Computed values

1. CdAl2HfO6 (cadmium aluminum hafnium oxide) (space group P-3m1), (11-20) face, 6.8 Å film: HSE06@PBE theoretical direct band gap 3.756 eV
2. SrMg2N2 (strontium magnesium nitride) (space group P-3m1), (11-20) face, 3.6 Å film: DFT-PBE theoretical direct band gap 0.488 eV
3. rock-salt NaCl (space group Fm-3m), (110) surface, 10.1 Å film: PBE0@PBE theoretical direct band gap 6.293 eV [experimental value: bulk NaCl (Fm-3m): band gap 8.5 eV]
4. chalcopyrite MgSnP2 (110) surface, 4.2 Å film: HSE06@PBE theoretical direct band gap 2.263 eV
5. reidite (ZrSiO4) (space group I41/a): AM05 theoretical direct band gap 4.338 eV
6. GaAlAs2 (space group Cm), (010) surface, 4.0 Å film: HSE06@PBE theoretical direct band gap 2.690 eV
7. Pb3STe2 (space group P-3m1): HSE03 theoretical direct band gap 1.029 eV
8. orthorhombic ZnSiN2 (010) surface (space group Pna21), 9.4 Å film: DFT-PBEsol theoretical direct band gap 2.696 eV
9. ordered AlSe0.5S0.5 (100) surface (space group Pmn21), 11.2 Å film: PBE0@PBE theoretical direct band gap 2.610 eV
10. RuSe2 (space group Pa-3), (001) surface, 5.9 Å film: DFT-PBEsol theoretical direct band gap 0.470 eV
11. ZrNF (space group P21/c), (001) surface, 10.6 Å film: HSE06@PBE theoretical direct band gap 2.453 eV
12. ordered AlP0.25As0.75 (010) surface (space group Cm), 9.9 Å film: PBE0@PBE theoretical direct band gap 3.208 eV
13. MgO, (110) film, about 8 Å thick: DFT-PBE theoretical direct band gap 3.127 eV
14. ordered InTe0.5Se0.5 (space group R3m): DFT-HSE06 theoretical direct band gap 0.701 eV
15. Sc3C2F (11-20) surface (space group P-3m1), 5.0 Å film: vdW-DF2 theoretical direct band gap 0.293 eV
16. ordered In0.5Al0.5P0.5As0.5 (11-20) surface (space group R3m), 6.2 Å film: HSE06@PBE theoretical direct band gap 1.145 eV